Simulation summary

formula; space group; system; theory; remark; result; experiment
NbPt6Sn; P4/mmm; -; r²SCAN+rVV10; -; mean density of states in a window of roughly ±0.2 eV centred on E_F 0.600 states/eV per atom; -
BaCu2P2 (barium copper phosphide); I4/mmm, tetragonal; +3.6% (100) biaxial strain; LDA; -; mean density of states in a window of roughly ±0.2 eV centred on E_F 0.524 states/eV per atom; -
Ni2Ge; P4/nmm; +2% biaxial strain in the (001) plane; LAK; -; mean density of states in a window of roughly ±0.2 eV centred on E_F 0.275 states/eV per atom; -
Co2AgCu2 intermetallic; R-3m, rhombohedral; -; PBEsol; -; "mean density of states in a window of roughly ±0.2 eV centred on E_F 0.926 states/eV per atom; spin polarization ratio near the Fermi energy -65.16 %; largest single-site spin moment (m_max) 1.626 μB"; -
HfTi2Ta2N5 (hafnium titanium tantalum nitride); R-3m, rhombohedral; at the lattice parameters of HfTi2Mo2N5; LDA; doubtful; mean density of states in a window of roughly ±0.2 eV centred on E_F 0.364 states/eV per atom; -
RbAuF4 (rubidium gold fluoride); P4/mmm, tetragonal; at 2.5 GPa; PBEsol; -; mean density of states in a window of roughly ±0.2 eV centred on E_F 0.151 states/eV per atom; -
Zr8OsRu intermetallic; P-1, triclinic; -1.6% [001] uniaxial strain; HSE06; -; "mean density of states in a window of roughly ±0.2 eV centred on E_F 0.812 states/eV per atom; strain energy E_s 3.225 meV atom⁻¹; uniaxial normal stress (compression negative) -3.321 GPa"; -
rock-salt InAs; -; at the lattice parameters of InP; LDA; -; "mean density of states in a window of roughly ±0.2 eV centred on E_F 0.507 states/eV per atom; mean magnitude of the group velocity on the Fermi surface 9.117 10⁵ m/s; G_Hill 42.24 GPa; Young's modulus E in the Hill approximation 113.6 GPa; C11 259.0 GPa; C12 52.83 GPa"; unstrained InAs (F-43m): shear modulus 29.5 GPa (isotropic average of measured elastic constants), Young's modulus 74 GPa
PbZnTe2 (lead zinc telluride); R-3m, rhombohedral; at 1.5 GPa; SCAN; -; "mean density of states in a window of roughly ±0.2 eV centred on E_F 0.172 states/eV per atom; mean magnitude of the group velocity on the Fermi surface 5.959 10⁵ m/s"; -
Fe7Pt intermetallic; Pmmm, orthorhombic; at the lattice parameters of Fe7Ni; LDA; -; "mean density of states in a window of roughly ±0.2 eV centred on E_F 1.149 states/eV per atom; spin polarization ratio near the Fermi energy 1.75 %; largest single-site spin moment (m_max) 2.503 μB"; -
AlAg3 intermetallic; Pm-3m, cubic; -; r²SCAN+rVV10; -; "mean density of states in a window of roughly ±0.2 eV centred on E_F 0.278 states/eV per atom; mean magnitude of the group velocity on the Fermi surface 12.67 10⁵ m/s"; -
TaRh intermetallic; P2_1/m, monoclinic; -; HSE06; -; "mean density of states in a window of roughly ±0.2 eV centred on E_F 0.510 states/eV per atom; mean magnitude of the group velocity on the Fermi surface 5.733 10⁵ m/s; G_Hill 85.87 GPa; Young's modulus E in the Hill approximation 231.3 GPa; VRH Poisson's ratio 0.346; longitudinal wave speed c_L in a polycrystal 4.938 km/s"; -
Nd2MnO4; I4/mmm; -; PBEsol+U; doubtful: the cells may be in different spin or electronic states, so their differences needn't come from the stated change; "mean density of states in a window of roughly ±0.2 eV centred on E_F 0.362 states/eV per atom; spin polarization ratio near the Fermi energy -74.67 %"; -
CsRbBi3 intermetallic; Fmmm, orthorhombic; -; HSE06; -; mean density of states in a window of roughly ±0.2 eV centred on E_F 0.123 states/eV per atom; -
FeCo6Ge (iron cobalt germanide); P-6m2, hexagonal; -; LDA; -; "mean density of states in a window of roughly ±0.2 eV centred on E_F 1.391 states/eV per atom; spin polarization ratio near the Fermi energy -24.96 %; G_Hill 94.64 GPa; Young's modulus E in the Hill approximation 250.2 GPa; C11 369.0 GPa; C12 190.0 GPa"; -
TiCoGa2 intermetallic; Cmcm, orthorhombic; -; vdW-DF2; -; mean density of states in a window of roughly ±0.2 eV centred on E_F 0.645 states/eV per atom; -
ZnGeTe2; P4/mmm; -; PBEsol; -; "mean density of states in a window of roughly ±0.2 eV centred on E_F 0.318 states/eV per atom; mean magnitude of the group velocity on the Fermi surface 5.210 10⁵ m/s"; -
MnCo2Ga3; P4/mmm; -; r²SCAN; -; "mean density of states in a window of roughly ±0.2 eV centred on E_F 0.401 states/eV per atom; spin polarization ratio near the Fermi energy -24.22 %; largest single-site spin moment (m_max) 3.299 μB"; -
Co3Pd intermetallic; P-6m2, hexagonal; spin polarization neglected; PBEsol+SOC; -; "mean density of states in a window of roughly ±0.2 eV centred on E_F 3.104 states/eV per atom; E − E(FM start) 280.5 meV per Co atom"; -
W3Pd2 intermetallic; I4/mmm, tetragonal; +2% (110) biaxial strain; PBEsol; -; "mean density of states in a window of roughly ±0.2 eV centred on E_F 0.771 states/eV per atom; mean in-plane normal stress in the tension-positive convention 2.326 GPa"; -
TiC (titanium carbide); Cmmm, orthorhombic; -; PBEsol; -; "mean density of states in a window of roughly ±0.2 eV centred on E_F 0.280 states/eV per atom; mean magnitude of the group velocity on the Fermi surface 4.746 10⁵ m/s"; -
BaPbNCl; Pmm2, orthorhombic; at 3 GPa; r²SCAN; -; "mean density of states in a window of roughly ±0.2 eV centred on E_F 0.226 states/eV per atom; mean magnitude of the group velocity on the Fermi surface 4.113 10⁵ m/s"; -
ZrHfSi (zirconium hafnium silicide); I4/mmm, tetragonal; at the lattice parameters of ZrTiSi; WC; -; mean density of states in a window of roughly ±0.2 eV centred on E_F 0.488 states/eV per atom; -
Au3In2; P-3m1; -; PBEsol; -; mean density of states in a window of roughly ±0.2 eV centred on E_F 0.267 states/eV per atom; -